V3B4 [Immm] (-3% uniaxial strain along [001]) was studied in r²SCAN, where its cell parameter a equals 2.978 angstrom, its b lattice parameter equals 3.055 angstrom, its c-axis length equals 12.77 angstrom, its ρ_calc equals 5.606 g/cm^3, its average nearest-neighbor distance ⟨dNN⟩ equals 1.929 angstrom and its minimum distance from B to its nearest neighbors equals 1.685 angstrom. Measurements on V3B4 (Immm) find a = 2.986, b = 3.03, c = 13.18 Å (diffraction, on the paper's own axes). Measurements on unstrained V3B4 (D7b, orthorhombic, Immm) find a density of 5.44 g/cm³ (calculated from the unit cell). monoclinic IrCoGe2 [P21, no. 4] was studied in rSCAN (remark: doubtful: it includes the strain energy of another functional's geometry), where its E_form equals -0.11 eV/atom. BaAl4 [I4/mmm] (+1.5% biaxial strain in the (001) plane, other dimensions held) was studied in PET-OMAD-S (machine-learned potential), where its lowest zone-center optical phonon frequency (negative if imaginary) equals 66.42 1/cm. hexagonal neptunium(III) bromide [P63/m, no. 176] was studied in HSE, where its calculated bandgap energy equals 3.31 eV. monoclinic W7Ta [C2/m, no. 12] (+1.6% axial strain along [100] at fixed cross-section) was studied in GFN1-xTB (tight binding), where its strain energy equals 7.434 meV/atom and its applied uniaxial stress (σ > 0 for tension) equals 8.483 GPa. Within PET-OMat-S (machine-learned potential), orthorhombic Zn2AgMgTe4 [Ama2, no. 40] (lattice parameters set to MgAgZn2Se4 values) is found to have a G_VRH of 15.23 GPa, a Young's modulus (Voigt–Reuss–Hill average) of 42.10 GPa, a Hill-averaged Poisson ratio of 0.382, an aggregate compressional wave velocity VP of 3.540 km/s, a shear sound speed (polycrystalline) of 1.548 km/s and a Debye temperature from elastic constants of 177.4 K. monoclinic Pt6Sr2Si [C2/m, no. 12] (uniaxial strain ε = +1.5% along [100]) was studied in MACE-MPA-0 (machine-learned potential), where its V/N equals 19.1 Å³ per atom. Within GGA-PBEsol, hexagonal manganese monogermanide [P6/mmm, no. 191] (AFM stacking of FM (0001) layers) is found to have a V/N of 14.4 Å³ per atom. Within DFT-LDA, tetragonal AgLaMgSi2 [I-4m2, no. 119] is found to have an E_form of -0.53 eV/atom. orthorhombic Mo6Ti [Fmmm, no. 69] was studied in r²SCAN, where its ρ_calc equals 9.437 g/cm^3, its average nearest-neighbor distance ⟨dNN⟩ equals 2.714 angstrom, its cell parameter a equals 3.150 angstrom, its b lattice parameter equals 4.483 angstrom, its c-axis length equals 31.08 angstrom and its avg. NN distance at the Ti site (8 neighbors) equals 2.738 angstrom. Within r2SCAN+D3(BJ)-ATM+SOC, trigonal WTaSSe3 [P-3m1, no. 164] is found to have an E_form of -0.82 eV/atom. Al2Se3S2 [Cm] (on the lattice of Ga2Se3S2) was studied in HSE, where its calculated bandgap energy equals 2.74 eV. trigonal Mg5CaAs4 [P-3m1, no. 164] (+2% biaxial strain parallel to (0001), zero out-of-plane strain) was studied in HSE, where its electron band mass equals 0.34 m_e. Within PBEsol0, Ca4Cu4TeSSe4 [P-1] is found to have a calculated lowest direct bandgap of 2.624 eV. Within PET-OMat-S (machine-learned potential), Ni5Cu2 [Immm] is found to have a bulk modulus B0 of 189 GPa. KGdRu2O6 [P4/mmm] was studied in SevenNet-l3i5 (machine-learned potential), where its G_VRH equals 59.22 GPa, its Young's modulus (Voigt–Reuss–Hill average) equals 159.9 GPa, its C11 equals 287.4 GPa, its C12 equals 103.0 GPa, its C13 equals 138.6 GPa and its C33 equals 260.0 GPa.